First-principles data

With SevenNet-0 (machine-learned potential), we obtain for La2ScAl3O9 (Cmmm) a lowest zone-center optical phonon frequency (negative if imaginary) of -230.9 cm⁻¹.

With GGA-PBE, we obtain for HfGe3O8 (Immm) a density of 6.867 g cm⁻³, an avg. NN distance r_NN of 1.929 Å, a unit cell dimension a of 6.013 Å, a lattice parameter b of 6.423 Å, a c of 6.566 Å and an average of the 6 shortest interatomic distances from the Ge site of 1.942 Å.

With r²SCAN, we obtain for face-centered cubic Nb an electronic density of states near the Fermi level (within about 0.2 eV) of 1.350 states/eV per atom and an average Fermi velocity of 5.353 10⁵ m/s.

With HSE06@PBE, we obtain for Bi2WO6 (Aea2) (uniaxially strained by +1.6% along [001]) a calculated lowest direct bandgap of 3.517 eV.

Calculations on ordered Ge0.5Sn0.5S1.5Se0.5 (P3m1) with PBE+D3(BJ) yield a density of 4.679 g cm⁻³, an avg. NN distance r_NN of 2.534 Å, a unit cell dimension a of 3.589 Å, a c of 11.66 Å and an average of the 6 shortest interatomic distances from the Ge site of 2.519 Å.

Calculations on ordered Mg0.5Zn0.5O (R-3m) (ε_biax = -2.4% in the (0001) plane) with rigid-ion Morse (force field) yield an E_strain of 13.18 meV/atom and an average of the two in-plane principal stresses (tension taken as positive) of -9.860 GPa.

With AM05, we obtain for hexagonal GaN (ε_biax = +2% in the (0001) plane) an atomic volume of 12 Å³/atom. As measured, unstrained GaN (P63mc) has a volume of 11.52 Å³/atom (diffraction).

With MACE-MPA-0 (machine-learned potential), we obtain for Li2MnF4 (Cmmm) (ε_biax = -1% in the (001) plane) an E_strain of 0.754 meV/atom and an average of the two in-plane principal stresses (tension taken as positive) of -0.998 GPa.

Calculations on Zn3In2Si3N8 (Pm) with LDA yield a CBM effective mass of 0.25 m_0.

Calculations on Pd4C (Pm-3m) with PET-OMat-S (machine-learned potential) yield a bulk modulus B_0 of 174 GPa.

Calculations on TaMo3S5Se3 (P3m1) (+3% equibiaxial strain in (0001), other strain components zero) with LDA (remark: doubtful) yield a maximum spin magnetic moment on a single atom of 0.011 μ_B.

With GGA-PBE, we obtain for ordered PbS0.25Se0.25Te0.5 (P2/m) a polycrystalline shear modulus in the Voigt-Reuss-Hill approximation of 25.57 GPa, a VRH Young's modulus of 64.13 GPa, a Poisson's ratio (Voigt–Reuss–Hill average) of 0.254, a polycrystalline longitudinal sound velocity of 3.155 km/s and a polycrystalline transverse sound velocity of 1.812 km/s.

Calculations on sphalerite (ZnS) (ε_biax = +2.4% in the (001) plane) with GGA-PBEsol (remark: without LO-TO splitting) yield a highest Γ-point phonon frequency of 272 cm⁻¹. As measured, unstrained ZnS (F-43m) has a highest zone-centre phonon of 277 cm⁻¹ (Raman scattering at room temperature).

Calculations on Ta12Pt2AgAl (P2/m) with MACE-MPA-0 (machine-learned potential) yield a lowest zone-center optical phonon frequency (negative if imaginary) of 55.40 cm⁻¹.

With r2SCAN+rVV10, we obtain for ReSSe (R3m) (remark: doubtful: it relaxed to a cell whose proportions differ from the given one's by over 8%) a lowest zone-center optical phonon frequency (negative if imaginary) of 197.4 cm⁻¹.

With GGA-PBEsol, we obtain for KLaAu4O8 (I-4) (+2% biaxial strain in the (001) plane, other dimensions held) an avg. NN distance r_NN of 2.102 Å, a shortest center-to-vertex distance in the O coordination polyhedron of 2.009 Å and a maximum first-shell bond length around oxygen of 2.021 Å.

Calculations on δ-Al3Ni2 (+1.6% strain along the [0001] axis, no transverse cell relaxation) with GGA-PBE yield an electronic density of states near the Fermi level (within about 0.2 eV) of 0.272 states/eV per atom, an E_strain of 3.097 meV/atom and a stress along the uniaxial loading direction (positive for tension) of 4.391 GPa.

With r²SCAN, we obtain for ordered PdNiGe0.5Si1.5 (Pm) (ε_biax = -0.75% in the (010) plane) a unit cell dimension a of 5.404 Å, a lattice parameter b of 3.445 Å, a c of 5.882 Å, a density of 7.386 g cm⁻³, an avg. NN distance r_NN of 2.358 Å and a shortest center-to-vertex distance in the Ge coordination polyhedron of 2.398 Å.

With GGA-PBE, we obtain for ordered Ge1.5Si1.5N4 (Pm) (uniaxially strained by -1.5% along [100]) (remark: doubtful) a harmonic mean of the directional hole effective masses of 1.248 m_0.

With GGA-PBE, we obtain for ZnCd3S4 (Amm2) (Imm2 order) a formation energy from the elements of -0.7 eV atom⁻¹.

Calculations on Na2Zn2CSe (P4mm) with PET-OMat-S (machine-learned potential) yield an atomic volume of 18 Å³/atom.

Calculations on FeCo2Pt2 (I4/mmm) with GGA-PBE yield a formation energy from the elements of -0.1 eV atom⁻¹.

With GGA-PBEsol, we obtain for A15 Mo3Ir an electronic density of states near the Fermi level (within about 0.2 eV) of 1.175 states/eV per atom.

With LDA, we obtain for LaNi4Cu (P-6m2) (uniaxially strained by +1% along [0001]) an electronic density of states near the Fermi level (within about 0.2 eV) of 1.003 states/eV per atom and a maximum spin magnetic moment on a single atom of 0.000 μ_B.